## tetragonal rutile SnO₂
PET-OMAD-S (machine-learned potential) results
Hill shear modulus: 47.86 GPa
Hill Young's modulus E_H: 132.0 GPa
C11: 187.1 GPa
C12: 185.5 GPa
C13: 136.5 GPa
C33: 387.4 GPa
measured: shear modulus 101.8 GPa (cassiterite (rutile structure), 298 K, isotropic average), Young's modulus 263 GPa (298 K), C11 261.7 GPa (single crystal), C12 177.2 GPa (cassiterite (rutile structure), 298 K), C13 155.5 GPa (single crystal), C33 449.6 GPa (single crystal)

## B2 RhAl
PBEsol results
Hill shear modulus: 100.3 GPa
Hill Young's modulus E_H: 260.2 GPa
C11: 315.3 GPa
C12: 162.3 GPa
C44: 120.3 GPa
Poisson's ratio (Voigt–Reuss–Hill average): 0.297